First-principles data

1. NH2/NH-terminated β-Si3N4(0001) (6.0 NH2 nm⁻², 6.0 NH nm⁻²), band of the rock of NH2 bonded to Si (mixed with the bend of NH bonded to two Si; 7 modes per cell) at the reacting site before the step N-MoF5* + NH3 → N-MoF4(NH2)* + HF (earlier: MoF6 binds at N-H and loses F as HF; one surface proton had also moved), cell area 1.5 nm²: r²SCAN+rVV10 (remark: less sure, as it couples to atoms that were held) weight of the assigned motion in the band 73 %
2. InGaZnO4 in a low-density amorphous state at 5.24 g/cm³, Ga atom (with a share of the trapped electrons; neighbours O at 1.89, 1.97 and 2.03 Å; nearest metal Zn at 2.46 Å; 2.71 Å from the defect) at interstitial H (charge -1; as a hydroxyl; nearest metals In at 2.6 Å, In at 2.6 Å, Ga at 2.7 Å, Ga at 2.8 Å and In at 2.8 Å): DFT (r2SCAN) (remark: such values missed their lab check; a learned potential made the glass; metals trap two of the electrons, and in HSE06 such forms are almost never as stable as charge +1) C_Q(⁷¹Ga) -30.7 MHz, asymmetry parameter η of the electric field gradient tensor 0.45
3. argon–zinc neutral-atom pair in isolation, pair energy minus the sum of the isolated-atom energies, lowest state found: scalar-relativistic CCSD(T) (remark: not checked against measurements) interaction energy ΔE_int at 3 Å 0.164 eV, interaction energy ΔE_int at 3.25 Å 0.078 eV, interaction energy ΔE_int at 3.5 Å 0.035 eV
4. tetragonal dimolybdenum boride: DFT (r2SCAN) (remark: the lattice has imaginary phonons at 295 K in one or more functionals) lattice parameter a 5.538 Å, c 4.750 Å [measured: a = 5.543, c = 4.735 Å (experimental value quoted from Kiessling)]
5. slab model of the orthorhombic Pca21 ZrO2 (101) surface (free-standing, 8 cation layers), c as the polar axis, biaxial strain of +3%, no adsorbates: r²SCAN on r²SCAN+rVV10 geometries (remark: not checked against measurements; includes the effect of the field from its faces' net charge; it may have no barrier to the lower form; only metastable) surface excess energy per unit area, averaged over both sides and referenced to the equally strained crystal 1.654 J/m^2, excess energy over the strain-free bulk monoclinic polymorph (P21/c) 608.7 meV per cation
6. polar orthorhombic (Pca21) ZrO2 with Sb on 12.5% of the cation sites and compensating vacancies on 3.12% of the O sites, stress-free, one quasi-random Zr28Sb4O62 cell, single domain, axis 1 the long one and 3 along the polarization as counted from fluorite: DFT (LDA) (remark: not checked against measurements) piezoelectric tensor element e31 -1.24 C/m2, piezoelectric tensor element e32 -1.60 C/m2, piezoelectric tensor element e15 -0.35 C/m2, piezoelectric tensor element e24 0.81 C/m2
7. P21/c HfO2 with 18.8% of the cations replaced by Al, charge-balanced by O vacancies at 4.69% site concentration, relaxed lattice parameters and positions (zero stress), one Hf26Al6O61 SQS, no configurational averaging: DFT (PBEsol) (remark: not checked against measurements) short lattice constant of the pseudocubic cell 5.065 Å, bpc (apc ≤ bpc ≤ cpc) 5.083 Å, pseudocubic long-axis length 5.241 Å
8. pristine Ru(0001) surface, reaction OMe* + H* → MeOH (ligand's removal by adsorbed hydrogen; following MeOH → OMe* + H*), 1.01 nm² surface cell: r²SCAN+rVV10 d(H–O) at the TS (bond formed) 1.43 Å, length of the shortest of 3 scissile H–Ru bonds in the TS geometry 3.57 Å, length of the longest of 3 scissile H–Ru bonds in the TS geometry 5.63 Å, length of the shortest of 3 scissile O–Ru bonds in the TS geometry 2.08 Å, length of the longest of 3 scissile O–Ru bonds in the TS geometry 3.69 Å, minimum possible magnitude of the imaginary frequency at the saddle point 1209 cm⁻¹
9. polar orthorhombic (Pca21) HfO2 with Si on 6.25% of the cation sites, one Hf30Si2O64 quasi-random supercell as a single-domain (001) film, equibiaxial strain of -3%, Voigt axes set with 1 on the long axis and 3 on the polarization vector counted from the fluorite structure: DFT (PBEsol) (remark: not checked against measurements) stiffness coefficient C44 91 GPa, stiffness coefficient C55 100 GPa, stiffness coefficient C66 143 GPa
10. gas-phase EI fragmentation pathway LaBr2(NH2) + e⁻ → [LaBr2]⁺ + NH2 + 2e⁻: B2GP-PLYP-D3(BJ)//ωB97X-D3(BJ) (remark: not checked against measurements) thermochemical onset at 0 K 10.07 eV
11. rutile TiO2 with 2 Al_Ti and 1 V_O per 16-f.u. cell, most stable candidate in the search, -2% biaxially strained (101) layer with P1 symmetry: HSE06 on r²SCAN+rVV10 geometries (remark: not checked against measurements; the rutile cell can't hold a distortion that may lower it; for one orientation of the dopants) computed Eg 3.54 eV
12. S vacancy near the interface of an amorphous Al2O3 layer on a MoS2 monolayer, 1.5 Å into the monolayer MoS2 from interface 1, total charge 0, reaction: the S vacancy + H2 → 2 H on its cations: HISS + transition-state theory with a kT/h prefactor (remark: one path at one site in one model; a lower spin state wasn't relaxed; not checked against measurements) log10(kf/s⁻¹) with zero-point energy correction at 125 °C 7.8, log10(kf/s⁻¹) with zero-point energy correction at 400 °C 10.1, log10 of the backward rate constant in s⁻¹, including ZPE correction, at 125 °C 1.7, log10 of the backward rate constant in s⁻¹, including ZPE correction, at 400 °C 6.5